First-principles data

[DFT (PBE)] Mg3SeTe2 (P3m1): c13 = 24.09 GPa, c33 = 63.15 GPa, c44 = 11.45 GPa, Voigt-Reuss-Hill Poisson ratio ν_VRH = 0.337, vL (polycrystal) = 3.924 km s⁻¹, S-wave velocity of the polycrystalline material = 1.947 km s⁻¹
[DFT (PBEsol)] NiPd2Zn (P4/mmm): c13 = 168.6 GPa, c33 = 232.7 GPa, c44 = 113.2 GPa, Voigt-Reuss-Hill Poisson ratio ν_VRH = 0.381, vL (polycrystal) = 4.821 km s⁻¹, S-wave velocity of the polycrystalline material = 2.117 km s⁻¹
[r2SCAN meta-GGA] ScYAlN3 (P3m1): c13 = 93.13 GPa, c33 = 296.1 GPa, c44 = 2.72 GPa
[PBEsol+D3(BJ)] InGaSe2 (R3m): c13 = 18.22 GPa, c33 = 51.58 GPa, c44 = 16.35 GPa
[DFT (PBE)] LiAlC (P6_3/mmc): c13 = 16.85 GPa, c33 = 44.93 GPa, c44 = 40.81 GPa, Voigt-Reuss-Hill Poisson ratio ν_VRH = 0.227, vL (polycrystal) = 8.059 km s⁻¹, S-wave velocity of the polycrystalline material = 4.791 km s⁻¹
[DFT (PBE)] ScGaAl2O6 (R3): c13 = 110.1 GPa, c33 = 329.4 GPa, c44 = 93.20 GPa, Voigt-Reuss-Hill Poisson ratio ν_VRH = 0.287, vL (polycrystal) = 8.673 km s⁻¹, S-wave velocity of the polycrystalline material = 4.737 km s⁻¹
[r2SCAN meta-GGA] ScGa2AlO6 (R3): c13 = 124.6 GPa, c33 = 338.1 GPa, c44 = 93.10 GPa, Voigt-Reuss-Hill Poisson ratio ν_VRH = 0.298, vL (polycrystal) = 8.252 km s⁻¹, S-wave velocity of the polycrystalline material = 4.423 km s⁻¹
[DFT (PBE)] Li2TaNbO6 (R-3): c13 = 97.88 GPa, c33 = 275.6 GPa, c44 = 110.9 GPa, Voigt-Reuss-Hill Poisson ratio ν_VRH = 0.220, vL (polycrystal) = 6.841 km s⁻¹, S-wave velocity of the polycrystalline material = 4.097 km s⁻¹
[PBE+D3(BJ)] In3GaSe4 (P3m1): c13 = 11.36 GPa, c33 = 37.64 GPa, c44 = 8.53 GPa
[DFT (PBE)] LaPtSb (P-6m2): c13 = 44.04 GPa, c33 = 98.86 GPa, c44 = 31.62 GPa, Voigt-Reuss-Hill Poisson ratio ν_VRH = 0.361, vL (polycrystal) = 3.544 km s⁻¹, S-wave velocity of the polycrystalline material = 1.655 km s⁻¹
[r2SCAN meta-GGA] Mg3S2Te (P3m1): c13 = 31.28 GPa, c33 = 88.67 GPa, c44 = 14.39 GPa, Voigt-Reuss-Hill Poisson ratio ν_VRH = 0.338, vL (polycrystal) = 5.112 km s⁻¹, S-wave velocity of the polycrystalline material = 2.532 km s⁻¹
[DFT (PBEsol)] YInN2 (R-3m): c13 = 94.21 GPa, c33 = 300.6 GPa, c44 = 69.60 GPa, Voigt-Reuss-Hill Poisson ratio ν_VRH = 0.286, vL (polycrystal) = 6.317 km s⁻¹, S-wave velocity of the polycrystalline material = 3.459 km s⁻¹
[DFT-LDA] HO (P4_12_12): c13 = 18.29 GPa, c33 = 53.91 GPa, c44 = 19.61 GPa, Voigt-Reuss-Hill Poisson ratio ν_VRH = 0.229
[r2SCAN meta-GGA] hexagonal close-packed aluminum: c13 = 59.23 GPa, c33 = 143.5 GPa, c44 = 20.41 GPa, Voigt-Reuss-Hill Poisson ratio ν_VRH = 0.346, vL (polycrystal) = 6.795 km s⁻¹, S-wave velocity of the polycrystalline material = 3.295 km s⁻¹; vs experiment: Al (Fm-3m): longitudinal speed of sound = 6.42 km/s (298 K), transverse speed of sound = 3.1 km/s (torsion wave in bar); Al (phase not stated): Poisson's ratio = 0.35 (298 K, approximate, includes dilute alloys)
[PBE+D3(BJ)] LaAlTe3 (P3m1): c13 = 18.68 GPa, c33 = 42.65 GPa, c44 = 12.74 GPa, Voigt-Reuss-Hill Poisson ratio ν_VRH = 0.297
[DFT (PBE)] HgZnS2 (P3m1): c13 = 38.61 GPa, c33 = 114.5 GPa, c44 = 19.25 GPa, Voigt-Reuss-Hill Poisson ratio ν_VRH = 0.332, vL (polycrystal) = 3.831 km s⁻¹, S-wave velocity of the polycrystalline material = 1.921 km s⁻¹
[revPBE] lithium bismuthate (R-3): c13 = 13.80 GPa, c33 = 69.37 GPa, c44 = 8.78 GPa, Voigt-Reuss-Hill Poisson ratio ν_VRH = 0.332, vL (polycrystal) = 3.562 km s⁻¹, S-wave velocity of the polycrystalline material = 1.787 km s⁻¹
[DFT (PBE)] MgCdZnTe3 (P3m1): c13 = 23.52 GPa, c33 = 66.68 GPa, c44 = 12.84 GPa
[r2SCAN meta-GGA] In5BN6 (P31m): c13 = 104.0 GPa, c33 = 285.9 GPa, c44 = 66.61 GPa, Voigt-Reuss-Hill Poisson ratio ν_VRH = 0.307, vL (polycrystal) = 6.119 km s⁻¹, S-wave velocity of the polycrystalline material = 3.229 km s⁻¹
[revPBE] NbSF2 (P4/mmm): c13 = 21.30 GPa, c33 = 320.8 GPa, c44 = 27.39 GPa, Voigt-Reuss-Hill Poisson ratio ν_VRH = 0.308, vL (polycrystal) = 6.880 km s⁻¹, S-wave velocity of the polycrystalline material = 3.623 km s⁻¹
[DFT (PBE)] Bi2PbSnO6 (R-3): c13 = 24.10 GPa, c33 = 100.2 GPa, c44 = 30.73 GPa, Voigt-Reuss-Hill Poisson ratio ν_VRH = 0.278, vL (polycrystal) = 3.544 km s⁻¹, S-wave velocity of the polycrystalline material = 1.966 km s⁻¹
[DFT (PBEsol)] stannite Cu2ZnGeS4 (I-42m): c13 = 71.10 GPa, c33 = 115.6 GPa, c44 = 50.30 GPa, Voigt-Reuss-Hill Poisson ratio ν_VRH = 0.316, vL (polycrystal) = 5.463 km s⁻¹, S-wave velocity of the polycrystalline material = 2.835 km s⁻¹
[r2SCAN meta-GGA] bct tin (I4/mmm): c13 = 49.04 GPa, c33 = 65.86 GPa, c44 = 9.65 GPa, Voigt-Reuss-Hill Poisson ratio ν_VRH = 0.401, vL (polycrystal) = 2.991 km s⁻¹, S-wave velocity of the polycrystalline material = 1.214 km s⁻¹; vs experiment: Sn (I41/amd): Poisson's ratio = 0.36, longitudinal speed of sound = 3.3 km/s (isotropic), transverse speed of sound = 1.61 km/s
[DFT-LDA] Sc2Ge2Te5 (P-3m1): c13 = 21.78 GPa, c33 = 61.76 GPa, c44 = 19.96 GPa